First-principles data

crystal, symmetry, case, theory, result, lab value
O2 Zr1, Pca21, "(100) slab, 5.3-Å-thick slab", HSE06@PBE, electron affinity 2.88 eV, O2 Zr1 (phase not stated): electron affinity 2.5 eV
Ba3 O6 Sc2, I4/mmm, -, PBEsol, theoretical smallest direct gap 2.078 eV, -
C2 Ca1 Cd1 O6, P21/c, -, r2SCAN, formation energy -1.97 eV/atom, -
Ag1 Li1 S1, P42/mmc, -, PBEsol, lattice constant a 4.203 Å; lattice constant c 5.902 Å; density 4.679 g/cm³; mean distance to the nearest neighbour 2.568 Å; mean distance from Ag to its 10 nearest neighbours 2.806 Å, -
zinc-blende ZnS, -, "(110) slab, 5.7-Å-thick slab", LDA, electron affinity 3.91 eV, "electron affinity 3.8 eV ((110) face, photoemission ionisation energy minus band gap)"
In3 N4 Sc1, P4/mmm, "neutral In vacancy (site 2 of 2), -3% biaxial strain in the (001) plane, 32-atom supercell", PBEsol, mean outward shift of the defect site's first shell of neighbours 0.116 Å; largest shift of a host atom 0.153 Å, -
Al, -, "(311) thin film, ca. 11 Å thick, outermost aluminum exchanged for titanium", RPBE, work function 2.91 eV, -
Co2 Si1, Pnma, "(010) slab, 3.7-Å-thick slab", PBE, magnetic moment 0.79 μB/atom, -
Bi1 Na1 S1 Se1, R3m, "(11-20) slab, 6.1-Å-thick slab", r2SCAN+D4, ionization potential 4.77 eV, -
Al1 Cd2 Ga1 In2 O8, R3m, -, PBEsol, shear modulus (Hill average) 37.64 GPa; Young's modulus (Hill average) 104.7 GPa; elastic constant C11 212.4 GPa; elastic constant C12 121.9 GPa; elastic constant C13 124.8 GPa; elastic constant C33 272.8 GPa, -
As1 S2 Se1 Tl3, Cm, -, PBE, mean distance from S to its nearest neighbour 2.274 Å; mean distance from Se to its nearest neighbour 2.449 Å, -
monoclinic Cr3Se4, C2/m, "(110) surface, 10.5 Å film", PBE, density of states within about 0.2 eV of the Fermi level 0.371 states/eV per atom; spin polarisation near the Fermi level 99.96 %; largest spin moment on one atom 3.151 μB, -